Simulation summary

Q: What does HSE06 hybrid DFT give for δ-WN in No. 187 (+1.5% shear, axes [0001] and [1-100]) (remark: without LO-TO splitting)?
A: The top optical phonon is 515 cm-1.

Task: estimate the DFT-LDA result for 2H-Au (-0.5% [11-20] uniaxial strain) (remark: without LO-TO splitting).
Answer: top optical phonon 162 cm-1

Task: estimate the r2SCAN meta-GGA result for Sc2TeS in No. 160 ((11-20) in-plane biaxial strain of +1%) (remark: without LO-TO splitting).
Answer: top optical phonon 327 cm-1

Task: estimate the PET-MAD-S 1.6 (machine-learned potential) result for NaMg2AlS4 in No. 121 (remark: without LO-TO splitting).
Answer: top optical phonon 433 cm-1

Q: What does DFT (PBEsol) give for MgZnO2 in No. 115 ((001) in-plane biaxial strain of +2%) (remark: without LO-TO splitting)?
A: The top optical phonon is 585 cm-1.

Task: estimate the r2SCAN+D3(BJ) result for Lu2N in R-3m (on the lattice of Y2N) (remark: without LO-TO splitting).
Answer: top optical phonon 348 cm-1

Q: What does optB86b-vdW give for L12 PtPd3 in No. 221 ((001) in-plane biaxial strain of -1%) (remark: without LO-TO splitting)?
A: The top optical phonon is 223 cm-1.

Q: What does BEEF-vdW give for Cs2CdSnCl6 in Fm-3m (remark: without LO-TO splitting)?
A: The top optical phonon is 245 cm-1.

Task: estimate the HISS result for CaTiPt2Sn in No. 119 (in the CaTiPt2Al lattice) (remark: without LO-TO splitting).
Answer: top optical phonon 275 cm-1

Q: What does DFT (PBEsol) give for TaIrGe in No. 216 (remark: without LO-TO splitting)?
A: The top optical phonon is 210 cm-1.

Task: estimate the DFT (PBEsol) result for Pb2Hg4STe5 in No. 156 (in the Cd2Hg4STe5 lattice) (remark: without LO-TO splitting).
Answer: top optical phonon 190 cm-1

Task: estimate the DFT (PBEsol) result for cubic Cs2AgBiCl6 (under biaxial strain of -2.4% in the (001) plane, other dimensions fixed) (remark: without LO-TO splitting).
Answer: top optical phonon 300 cm-1
Experiment gives unstrained Cs2AgBiCl6 (Fm-3m) a highest zone-centre phonon of 280 cm⁻¹ (single crystal, Raman spectroscopy at 532 nm).

Q: What does DFT (PBEsol) give for LiCl in No. 186 (remark: without LO-TO splitting)?
A: The top optical phonon is 368 cm-1.
In experiments on LiCl (Fm-3m), the highest zone-centre phonon is 201 cm⁻¹ (film, far-infrared transmission).

Q: What does DFT (PBEsol) give for Tl2MoO2S2 in C2/c (on the lattice of K2MoO2S2) (remark: without LO-TO splitting)?
A: The top optical phonon is 839 cm-1.

Task: estimate the MACE-MPA-0 (machine-learned potential) result for Cd5Se3Te2 in No. 160 (+0.75% [0001] uniaxial strain) (remark: without LO-TO splitting).
Answer: top optical phonon 177 cm-1

Q: What does r2SCAN meta-GGA give for CaAu2Si2 in No. 139 (remark: without LO-TO splitting)?
A: The top optical phonon is 445 cm-1.